DFT results

When Cs1 F6 Li1 Zn1 (P312, trigonal) (in the unit cell of CsLiHgF6) is calculated with hybrid DFT (HSE06), the density of states within about 0.2 eV of the Fermi level is 0.963 states/eV per atom.
When Cu2 Hf1 Rh4 Zr5 (I4mm, tetragonal) ((110) biaxial strain, ε = +3%) is calculated with HISS, the theoretical band gap is 0.00 eV.
When Ba1 F1 Mg1 Sb1 (P4/nmm, tetragonal) is calculated with DFT (r2SCAN), the lowest optical phonon at the zone centre (negative if imaginary) is 63.39 cm⁻¹, the mean electronic relative permittivity is 6.264 and the long-wavelength refractive index (mean over directions) is 2.503.
When Ba2 Br5 (Ibam, orthorhombic) is calculated with HSE12s, the density of states within about 0.4 eV of the Fermi level is 0.170 states/eV per atom.
We ran DFT-PBEsol on Ge9 Pb7 (P3m1, trigonal) and found that its volume is 30.2 Å³/atom.
We ran DFT (r2SCAN) on Ac1 Hg1 I1 O6 (P312, trigonal) and found that its lattice constant a is 5.644 Å, its lattice constant c is 5.122 Å, its density is 7.644 g/cm³ and its mean distance to the nearest neighbour is 2.011 Å.
When Mn2 Os1 Si1 (Pmmm, orthorhombic) ((100) biaxial strain, ε = -1.2%) is calculated with MACE-MPA-0 (machine-learned potential) (remark: without LO-TO splitting), the top optical phonon is 335 cm-1.
We ran DFT (r2SCAN) on Al2 As1 Ga2 N3 (Cmm2, orthorhombic) and found that its shear modulus (Hill average) is 84.03 GPa, its Young's modulus (Hill average) is 211.8 GPa, its Poisson's ratio (Hill average) is 0.260, its Vickers hardness (empirical estimate) is 12.69 GPa, its longitudinal speed of sound in a polycrystal is 7.348 km/s and its transverse speed of sound in a polycrystal is 4.182 km/s.
When As1 P1 Rh2 Zr2 (P-4m2, tetragonal) is calculated with SevenNet-0 (machine-learned potential), the volume is 18.6 Å³/atom.
When F5 K2 Sc1 (P4/mmm, tetragonal) is calculated with SG4, the elastic constant C11 is 33.57 GPa, the elastic constant C12 is 3.77 GPa, the elastic constant C13 is 6.37 GPa, the elastic constant C33 is 116.2 GPa and the elastic constant C44 is -2.57 GPa.
We ran OFR2 on Mo1 Ni3 Zn2 (P4/mmm, tetragonal) and found that its density of states within about 0.2 eV of the Fermi level is 0.607 states/eV per atom.
When In1 O8 Sc1 W2 (P-3m1, trigonal) is calculated with MACE-MPA-0 (machine-learned potential) (remark: without LO-TO splitting), the top optical phonon is 958 cm-1.
When CdHgZn2Te4 (P3m1) is calculated with SCAN (remark: doubtful: it includes the strain energy of another functional's geometry), the energy of formation is -0.37 eV/atom.
When ZrS (zirconium monosulfide) (P4/nmm, tetragonal) ((001) biaxial strain, ε = +1%) is calculated with DFT (r2SCAN), the lattice constant a is 3.636 Å, the lattice constant c is 5.510 Å, the density is 5.620 g/cm³, the mean distance to the nearest neighbour is 2.640 Å, the shortest distance from S to its first shell of neighbours is 2.640 Å and the longest distance from S to its first shell of neighbours is 2.839 Å. Experimentally, unstrained ZrS (P4/nmm) has a = 3.55, c = 6.31 Å (diffraction).
We ran DFT (r2SCAN) on Co6 Sn3 Ti1 V2 (Immm, orthorhombic) (under 16 GPa) and found that its lattice constant a is 4.130 Å, its lattice constant b is 5.893 Å, its lattice constant c is 12.40 Å, its density is 9.459 g/cm³, its mean distance to the nearest neighbour is 2.528 Å and its shortest distance from Sn to its first shell of neighbours is 2.525 Å.
When Ba2SrHf3O9 (P-3m1) is calculated with MACE-MPA-0 (machine-learned potential), the bulk modulus is 161 GPa.